Formula & Symmetry & Case & Theory & Remark & Result & measured \\
\hline
Pt3AgCa2 & #166 & - & r2SCAN & - & electronic density of states near the Fermi level (within about 0.2 eV) 0.517 states/eV per atom & - \\
Cr3Mo5 & Im-3m & - & SevenNet-l3i5 (machine-learned potential) & - & E_f 0.1 eV atom⁻¹ & - \\
C6H4ClNO2 & #2 & external pressure of 3 GPa & HSE06+D3 & - & cell length a 3.525 Å; lattice constant b 5.532 Å; lattice parameter c 14.14 Å; density 1.942 g/cm^3; mean nearest-neighbour (NN) spacing 1.194 Å; shortest bond length from C to its first coordination sphere 1.078 Å & C6H4ClNO2 (P-1): a = 3.741, b = 5.761, c = 14.737 Å (single crystal, 90 K, single-crystal X-ray diffraction, on the paper's own axes) \\
GaCo6MgC2 & #225 & FM spin arrangement & r2SCAN & - & magnetic moment 0.6 μ_B/atom & - \\
Ag2ScMg & #123 & - & SG4 & - & mean atomic volume 19 Å^3/atom & - \\
Hg2CdMgTe4 & #25 & - & PET-OMAD-S (machine-learned potential) & - & frequency of the lowest Γ-point optical mode (negative values denote imaginary frequencies) 13.29 1/cm & - \\
AuY4AsSe2 & #10 & +1.6% uniaxial strain parallel to [010] & PBEsol & - & electronic density of states near the Fermi level (within about 0.2 eV) 0.525 states/eV per atom; E(ε) − E(0) 1.459 meV atom⁻¹; σ_uniaxial (tensile > 0) 1.302 GPa & - \\
AlAu6La2 & #164 & +0.8% uniaxial strain parallel to [0001] & r2SCAN & - & mean atomic volume 22 Å^3/atom & - \\
BiBaSeS & #160 & - & TPSS & doubtful: it includes the strain energy of another functional's geometry & E_f -1.1 eV atom⁻¹ & - \\
Ta2SrO6 & #123 & - & PBEsol & doubtful & electron effective mass m* 0.40 m_0 & - \\
HgLi2SiSSe3 & #1 & ordered P1 structure with 50% unlike-atom pairs & PBE0 & - & calculated E_gap 2.8 eV & - \\
CGa4Cl6O & #160 & external pressure of 1 GPa & HSE06+D3 & - & calculated minimum direct band gap 3.689 eV; direction-averaged hole mass m_h (harmonic mean) 1.044 m_0 & - \\
Ba2NiPtO6 & P3m1 & - & mBEEF & - & mean atomic volume 15 Å^3/atom & - \\
Hf4MgN2Se & P-6m2 & - & MS0 & - & electronic density of states near the Fermi level (within about 0.2 eV) 0.391 states/eV per atom & - \\
TaNbGe & P-62m & - & PET-OMat-S (machine-learned potential) & - & c44 81.62 GPa; VRH Poisson's ratio 0.333; longitudinal sound speed in the polycrystalline material 5.020 km s⁻¹; shear sound speed (polycrystalline) 2.513 km s⁻¹; Debye temperature from elastic constants 324.8 K & - \\
GaYBr6 & #225 & - & r2SCAN & - & mean atomic volume 37 Å^3/atom & - \\